Simulation summary

BeGa4P4Se (Pmn21) (carriers: holes) was studied in HSE06 with spin-orbit coupling where it matters, at 300 K, where its density-of-states mass of the holes in HSE06 equals 0.71 mₑ. Within DFT (r2SCAN), Fe3Al4N5 (C222) is found to have a formation energy of -0.9 eV/atom. NaTaN2 (Pmmn) was studied in r2SCAN+rVV10, where its shear modulus equals 74 GPa and its Young's modulus equals 191 GPa. CuCrO4 (Cmcm) was studied in r2SCAN+rVV10, where its shear modulus equals 43 GPa and its Young's modulus equals 112 GPa. Within DFT (r2SCAN), Mg4TeSe3 (P-6m2) is found to have a net magnetic moment of 0.0 μB/atom. Within DFT (r2SCAN), Na2(NO2)(NO3) (C2) (spin-unpolarized) is found to have a computed band gap of 3.2 eV. Within DFT (r2SCAN), Ba2TaNbC2N2 (Pmma) is found to have a surface energy of the lowest termination of the easiest face of 0.47 J/m². Within r2SCAN, for its lowest face, KTaB2O6 (Cmc21) is found to have a surface energy of 0.13 J/m² and an ionisation energy of the face of 7.69 eV. ScAgC6Te2 (P21/m) was studied in r2SCAN+rVV10, where its formation energy equals -0.3 eV/atom. Within hybrid DFT (HSE06), X2-Y2SiO5 (C2/c) is found to have a computed band gap of 6.5 eV. Experimentally, it has an optical gap of 6.69 eV (8 K). Within DFT-PBEsol, the (150) surface of V2ZnN (Cmcm) is found to have a work function of 4.0 eV. Hg11RuTe4S8 (P1) was studied in r2SCAN+rVV10, where its bulk modulus equals 51 GPa.